{"formula": "MgCd2Se3", "sg": "#156", "xc": "r²SCAN+D3(BJ)-ATM", "wavenumber of the lowest-lying optical phonon at the Brillouin zone centre (negative if imaginary) [1/cm]": 22.57, "mean clamped-ion dielectric constant": 5.610, "n_avg (long-wavelength limit, mean over directions)": 2.369}
{"formula": "Mg2SrWO6", "sg": "C2/m", "xc": "rev-vdW-DF2", "remark": "doubtful: it includes the strain energy of another functional's geometry", "formation energy from the elements [eV per atom]": -2.7}
{"formula": "In2Al3N5", "sg": "#166", "case": "at 2.5 GPa", "xc": "HSE06 hybrid DFT", "computed E_gap [eV]": 3.6}
{"formula": "CaSnTe2", "sg": "#166", "xc": "mBEEF", "V/N [Å^3/atom]": 33}
{"formula": "WSSe", "sg": "#187", "case": "+2.4% shear strain between [1-100] and [0001]", "xc": "DD-r²SCANH", "computed E_gap [eV]": 1.4, "experimental value": "WSSe (P3m1): optical gap 1.9 eV (film, 1 layer, 0 K, photoluminescence)"}
{"formula": "Pt2B", "sg": "Pnnm", "xc": "DFT-LDA", "computed E_gap [eV]": 0.0}
{"formula": "Y3Ga", "sg": "#123", "xc": "HSE06 hybrid DFT", "density of states N(E) averaged over approximately E_F ± 0.2 eV [states/eV per atom]": 0.829, "average electron speed at the Fermi level [10⁵ m/s]": 3.126}
{"formula": "SnSi5", "sg": "#119", "xc": "DFT-LDA", "remark": "doubtful: the gap is so narrow that the bands may be inverted", "m_e* [mₑ]": 0.28}
{"formula": "GdHBr2", "sg": "#194", "xc": "HSE06+D3(BJ)", "total magnetic moment per atom [μB/atom]": 1.8}
{"formula": "Ni4InSn7", "sg": "Amm2", "xc": "r2SCAN meta-GGA", "density of states N(E) averaged over approximately E_F ± 0.4 eV [states/eV per atom]": 0.409, "highest zone-center phonon frequency of the computed cell [1/cm]": 189.1}
{"formula": "Sc3Te2Se", "sg": "#164", "case": "-4.5% uniaxial strain along [0001]", "xc": "MACE-MPA-0 (machine-learned potential)", "V/N [Å^3/atom]": 24}
{"formula": "Ag2SnPbBr6", "sg": "#8", "case": "+2% biaxial strain in the (001) plane", "xc": "r2SCAN meta-GGA", "longest Br–neighbour distance in the first coordination sphere [angstrom]": 3.475, "strain perpendicular to the (001) plane [%]": -2.100}
{"formula": "BiSbS2Br2", "sg": "#2", "xc": "rVV10", "bulk elastic modulus [GPa]": 25}
{"formula": "PdB", "sg": "#164", "xc": "DFT (PBEsol)", "bulk elastic modulus [GPa]": 201}
{"formula": "AgLiMgO2", "sg": "#12", "xc": "vdW-DF-cx", "computed minimum direct band gap [eV]": 0.988}
{"formula": "Mg2NiCu3", "sg": "#166", "xc": "DFT (PBEsol)", "elastic modulus C33 [GPa]": 200.7, "elastic modulus C44 [GPa]": 49.59, "ν_VRH": 0.296, "longitudinal wave speed c_L in a polycrystal [km s⁻¹]": 5.522, "transverse elastic wave velocity in the polycrystal [km s⁻¹]": 2.974, "elastic Debye temperature θ_D [K]": 414.2}